With AM05, we obtain for Hf2ZrC2N (space group I4mm) an average DOS within approximately ±0.2 eV of the Fermi level of 0.208 states/eV per atom.

With PBEsol, we obtain for TaNi3 (space group Pmmn) (under uniaxial strain of +0.5% in the [001] direction) an average DOS within approximately ±0.2 eV of the Fermi level of 0.633 states/eV per atom.

Calculations on BaHfFe2Si2 (space group P4mm) (-0.8% (100) biaxial strain) with PBE yield an average DOS within approximately ±0.2 eV of the Fermi level of 0.775 states/eV per atom, an elastic strain energy of 1.077 meV atom⁻¹ and an average in-plane normal stress (+ tensile, − compressive) of -1.048 GPa.

With PBEsol, we obtain for Sn2Si2CGe3 (space group R3m) (-2% biaxial strain in the (0001) plane) an average DOS within approximately ±0.2 eV of the Fermi level of 0.119 states/eV per atom, an elastic strain energy of 9.551 meV atom⁻¹ and an average in-plane normal stress (+ tensile, − compressive) of -3.561 GPa.

With PBE, we obtain for LiOs2CuO6 (space group R32) an average DOS within approximately ±0.2 eV of the Fermi level of 0.679 states/eV per atom.

Calculations on Sr2Co2O5 (space group P4/mmm) (spins antiparallel between neighbouring (100) planes) with PBE yield an average DOS within approximately ±0.2 eV of the Fermi level of 0.842 states/eV per atom, a spin polarization P close to the Fermi level of 26.61 %, a largest on-site spin moment of 2.209 Bohr magnetons and an energy relative to the ferromagnetically initialized state of 158.9 meV per Co atom. Measurements on SrCoO2.5 (Ima2) find an ordered moment of 3.12 μB (for Co, give or take 0.13, the larger of two, on the octahedral site, at 10 K, by neutron diffraction, on a powder).

With PBEsol, we obtain for LaIn3 (space group Pm-3m) an average DOS within approximately ±0.2 eV of the Fermi level of 0.525 states/eV per atom.

Calculations on HfNiGeSi (space group Pmn2_1) (-1.2% (010) biaxial strain) with AM05 yield an average DOS within approximately ±0.2 eV of the Fermi level of 0.286 states/eV per atom.

With PBE, we obtain for IrPdSi2 (space group Pmm2) (with the lattice vectors of IrNiSi2) an average DOS within approximately ±0.2 eV of the Fermi level of 0.276 states/eV per atom and an average v_F of 5.750 10⁵ m/s.

With LDA, we obtain for rock-salt ZnTe (space group Fm-3m) an average DOS within approximately ±0.2 eV of the Fermi level of 0.461 states/eV per atom and an average v_F of 6.611 10⁵ m/s.

With r2SCAN, we obtain for ScInGe (space group F-43m) (with the lattice vectors of ScAuGe) an average DOS within approximately ±0.2 eV of the Fermi level of 0.703 states/eV per atom and an average v_F of 5.055 10⁵ m/s.

Calculations on HfZr2Al2N5 (space group R-3m) with PBEsol yield an average DOS within approximately ±0.2 eV of the Fermi level of 0.230 states/eV per atom.

With r2SCAN, we obtain for PtNiGeSi (space group P2_1/m) (sheared by +4.5% between the [001] and [010] axes) an average DOS within approximately ±0.2 eV of the Fermi level of 0.350 states/eV per atom.

Calculations on Cd4SnSeTe4 (space group R3m) with PBEsol (remark: doubtful) yield an average DOS within approximately ±0.2 eV of the Fermi level of 0.218 states/eV per atom.

Calculations on Ti2W3CN4 (space group P3m1) (-1.5% (0001) biaxial strain, out-of-plane dimension fixed) with revPBE yield an average DOS within approximately ±0.2 eV of the Fermi level of 0.375 states/eV per atom.

Calculations on SnGePb6 (space group P-42m) (+1.5% (001) biaxial strain) with PBEsol yield an average DOS within approximately ±0.2 eV of the Fermi level of 0.260 states/eV per atom.